At the DFT-PBE level, rock-salt lanthanum monoarsenide (Fm-3m) (+4.5% equibiaxial strain in (001)) shows a strain energy Es of 51.54 meV per atom and a mean in-plane normal stress in the tension-positive convention of 5.565 GPa.

At the DFT-PBE level, ordered Sn0.25Si0.75O2 (Immm) (-3% equibiaxial strain in (001)) shows an a-axis lattice constant of 5.518 angstrom, a unit-cell parameter b of 5.932 angstrom, a c lattice constant of 6.389 angstrom, a theoretical density of 5.256 g/cc, an avg. NN distance rNN of 1.774 angstrom and a shortest O–neighbor distance in the first coordination shell of 1.717 angstrom.

At the DFT-PBEsol level, Mn3Fe4Co intermetallic (C2/m) shows a ΔEf of 0.1 eV per atom.

At the rev-vdW-DF2 level, ordered AlSe0.5S0.5 (P-6m2) shows a harmonic mean of the directional hole effective masses of 0.518 m_e.

According to MACE-MPA-0 (machine-learned potential), MnFePtNi9 intermetallic (P3m1) (-0.8% equibiaxial strain in (0001)) has a volume per atom of 12 A^3/atom.

According to DFT-PBEsol, ordered HgSe0.5Te0.5 (R3m) (remark: doubtful) has a Voigt–Reuss–Hill shear modulus of 13.02 GPa, a Young's modulus E in the Hill approximation of 35.68 GPa, an elastic constant C11 of 67.27 GPa, an elastic constant C12 of 36.68 GPa, an elastic constant C13 of 32.38 GPa and an elastic constant C33 of 74.47 GPa.

At the AM05 level, the tantalum vanadium oxide TaVO5 (P21/m) (+2.25% shear, axes [100] and [010]) shows a calculated min. direct gap of 1.617 eV.

According to hybrid DFT (HSE06), SiGe3 (C2/m) (remark: doubtful: the step to a band edge, which was taken from another method's bands, may not hold here) has a calculated min. direct gap of 1.026 eV.

At the MACE-MPA-0 (machine-learned potential) level, S7SeVW3 (P3m1) (remark: doubtful: it includes the strain energy of another functional's geometry) shows a ΔEf of -0.8 eV per atom.

At the PET-MAD-S 1.6 (machine-learned potential) level, Al3AsSb2 (Imm2) (-2% equibiaxial strain in (001)) shows a strain energy Es of 5.889 meV per atom and a mean in-plane normal stress in the tension-positive convention of -1.770 GPa.

At the DFT-PBE level, MgZnO2 (P3m1) (P3m1 order with 25% unlike pairs) shows a theoretical density of 4.113 g/cc, an avg. NN distance rNN of 1.996 angstrom, an a-axis lattice constant of 3.298 angstrom and a c lattice constant of 20.87 angstrom.

According to DFT-PBEsol, AgO7P2Sc (I-4m2) (at p = 2.5 GPa) has a volume per atom of 10 A^3/atom.

At the DFT-PBEsol level, a sheet of TaS2 (+0.75% biaxial strain in its plane) shows a minimum optical phonon frequency ω_min at the Γ point (imaginary modes negative) of 220.2 1/cm.

According to DFT-PBE, Sr2Cu2SiGe (Pmm2) (-2% biaxial strain in the (001) plane) has a calculated band gap of 0.0 eV.

At the DFT-PBEsol level, LaRhIn intermetallic (P-62m) shows a density of states within about 0.2 eV of the Fermi energy of 0.791 states/eV per atom.

According to SevenNet-l3i5 (machine-learned potential), cotunnite (lead dichloride) (Pnma) (uniaxial [100] strain of +0.8%) has a volume per atom of 28 A^3/atom. As measured, unstrained PbCl2 (Pnma) has a volume of 25.91 Å³/atom (diffraction).